{"compound": "ordered Sn0.25Si0.75O2", "space_group": "C2, No. 5", "method": "GGA-PBEsol", "remark": "doubtful", "lattice parameter b [angstrom]": 7.181}
{"compound": "Li2O", "space_group": "Fm-3m", "system": "+0.8% biaxial strain in the (111) plane", "measured": "unstrained Li2O (Fm-3m): volume = 8.22 Å³/atom (diffraction)", "method": "GGA-PBEsol", "average volume per atom [Å³/atom]": 8.1}
{"compound": "ZrNbN2", "space_group": "P3m1, No. 156", "system": "strained +2.25% in shear between [1-100] and [0001]", "method": "LDA", "mean nearest-neighbour distance [angstrom]": 2.024, "shortest N–neighbor distance in the first coordination shell [angstrom]": 1.977, "d_max from N to its first coordination shell [angstrom]": 2.122}
{"compound": "Cu2Al3", "space_group": "P-3m1, No. 164", "method": "PET-OMat-S (machine-learned potential)", "min. optical phonon freq. at Γ (imag. as negative) [cm-1]": 118.5}
{"compound": "ordered Ga0.75Al0.25P", "space_group": "Cm, No. 8", "system": "(001) biaxial strain, ε = +3%", "method": "GW (G0W0@PBE)", "theoretical energy band gap [eV]": 1.84}
{"compound": "Nb2TiVO8", "space_group": "Cm, No. 8", "method": "r²SCAN", "electronic density of states near the Fermi level (within about 0.4 eV) [states/eV per atom]": 0.287, "spin polarisation in the vicinity of the Fermi level [%]": 49.57, "largest atomic spin magnetic moment [μ_B]": 1.386}
{"compound": "SnC3O8", "space_group": "C2, No. 5", "method": "PBE0@PBE", "theoretical smallest valence-to-conduction band gap at the same k-point [eV]": 5.619}
{"compound": "FeCl3", "system": "two-dimensional (2D) nanosheet", "method": "LDA+U", "electron affinity (EA) [eV]": 5.96}
{"compound": "ordered Mo2Se0.5S0.5", "space_group": "P3m1, No. 156", "method": "LDA", "remark": "doubtful: it includes the strain energy of another functional's geometry", "formation energy per atom [eV atom⁻¹]": 0.04}
{"compound": "HfGeO4", "space_group": "I41/a, No. 88", "system": "(001) biaxial strain, ε = +1.5%", "method": "rev-vdW-DF2", "remark": "doubtful", "reciprocal of the direction-averaged inverse hole effective mass [mₑ]": 4.755}
{"compound": "GeSSe", "space_group": "P3m1, No. 156", "system": "with the lattice vectors of SnSSe", "method": "PBE+D3(BJ)", "mean nearest-neighbour distance [angstrom]": 2.569, "mean distance between the germanium site and the 6 closest atoms [angstrom]": 2.580}
{"compound": "InAlSn2O6", "space_group": "R3, No. 146", "method": "LDA", "reciprocal of the direction-averaged inverse hole effective mass [mₑ]": 2.225}
{"compound": "ordered Si0.5Ge0.5O2", "space_group": "Cmmm, No. 65", "method": "GGA-PBEsol", "remark": "without LO-TO splitting", "ω_max(Γ) [cm-1]": 871}
{"compound": "GeC3O8", "space_group": "C2, No. 5", "method": "r²SCAN", "remark": "doubtful: it includes the strain energy of another functional's geometry", "formation energy per atom [eV atom⁻¹]": -1.10}
{"compound": "cubic Laves phase Au2Pb", "system": "(110) biaxial strain, ε = +1.2%", "method": "LDA", "energy relative to the unstrained structure [meV/atom]": 2.886, "average in-plane normal stress (+ tensile, − compressive) [GPa]": 1.878}
{"compound": "Ga2Ge2S5", "system": "two-dimensional (2D) nanosheet, with the lattice vectors of Sc2Ge2S5", "method": "vdW-DF", "ionization potential (IP) [eV]": 5.65}
{"compound": "SnPtTe4", "space_group": "P-3m1, No. 164", "method": "HSE03", "theoretical energy band gap [eV]": 0.00}
{"compound": "InSc3O6", "space_group": "R3, No. 146", "system": "(0001) biaxial strain, ε = -2%", "method": "PET-OMAD-S+D3(BJ) (machine-learned potential)", "average volume per atom [Å³/atom]": 11.4}
{"compound": "Fe2Ru3Ni3", "space_group": "Pmmm, No. 47", "system": "+1.2% uniaxial deformation along [010]", "method": "GGA-PBEsol", "d_max from Ni to its first coordination shell [angstrom]": 2.596, "average strain perpendicular to the loading direction [%]": -0.428}
{"compound": "SnSi5", "space_group": "P31m, No. 157", "method": "PET-OMat-S (machine-learned potential)", "remark": "without LO-TO splitting", "ω_max(Γ) [cm-1]": 490}
{"compound": "Cd3Zn3STe5", "space_group": "P3m1, No. 156", "method": "HSE", "theoretical energy band gap [eV]": 1.30}
{"compound": "3C-SiC", "method": "GGA-PBEsol", "relative energy vs. the Cm polymorph [meV/atom]": -267.4}
{"compound": "ZrSiO4", "space_group": "P-421m", "system": "at 2.5 GPa", "measured": "ZrSiO4 (zircon, I41/amd) at ambient pressure: density = 4.56 g/cm³", "method": "r²SCAN", "unit-cell parameter a [angstrom]": 4.484, "c-axis lattice parameter [angstrom]": 6.018, "D_calc [g/cm³]": 5.031, "mean nearest-neighbour distance [angstrom]": 1.828, "mean distance between the zirconium site and the 6 closest atoms [angstrom]": 2.077}
{"compound": "ordered Ge0.25Si0.75O2", "space_group": "P3m1, No. 156", "method": "GGA-PBEsol", "CBM effective mass [mₑ]": 0.58}
{"compound": "erniggliite (Tl2As2SnS6)", "system": "+1% uniaxial deformation along [0001]", "method": "MACE-MPA-0 (machine-learned potential)", "energy relative to the unstrained structure [meV/atom]": 0.257, "applied uniaxial stress (σ > 0 for tension) [GPa]": 0.295}
{"compound": "columbite TiO2", "measured": "TiO2 (Pbcn): band gap = 3.18 eV (powder, nanostructure, valence-loss EELS and UV-VIS diffuse reflectance)", "method": "GW (G0W0@PBE)", "theoretical energy band gap [eV]": 3.97}
{"compound": "LiH", "space_group": "Fm-3m", "measured": "highest zone-centre phonon = 590.4 cm⁻¹ (zone-centre TO phonon)", "method": "MACE-MPA-0 (machine-learned potential)", "remark": "without LO-TO splitting", "ω_max(Γ) [cm-1]": 666}
{"compound": "ordered Cd0.25Zn0.75Se", "space_group": "P-43m, No. 215", "measured": "Cd0.25Zn0.75Se (alloy, F-43m): band gap = 2.46 eV (film, 15 K, photoluminescence)", "method": "GGA-PBE", "theoretical energy band gap [eV]": 1.08}
{"compound": "CoPt", "space_group": "P63/mmc, No. 194", "system": "↑↓↑↓ spin stacking of (0001) planes", "measured": "CoPt (tetragonal, P4/mmm): saturation moment per atom = 1.18 μB", "method": "GGA-PBEsol", "net spin moment [Bohr magnetons per atom]": 0.00}
{"compound": "CdHgZnS3", "space_group": "P3m1, No. 156", "system": "(0001) biaxial strain, ε = -2.4%", "method": "SevenNet-0 (machine-learned potential)", "energy relative to the unstrained structure [meV/atom]": 8.375, "average in-plane normal stress (+ tensile, − compressive) [GPa]": -2.331}
{"compound": "Pr2Fe15Ga2C3", "space_group": "R-3m, No. 166", "method": "GGA-PBE", "formation energy per atom [eV atom⁻¹]": -0.07}
{"compound": "DyNbS4", "space_group": "I-4m2, No. 119", "method": "MACE-MPA-0 (machine-learned potential)", "remark": "without LO-TO splitting", "ω_max(Γ) [cm-1]": 314}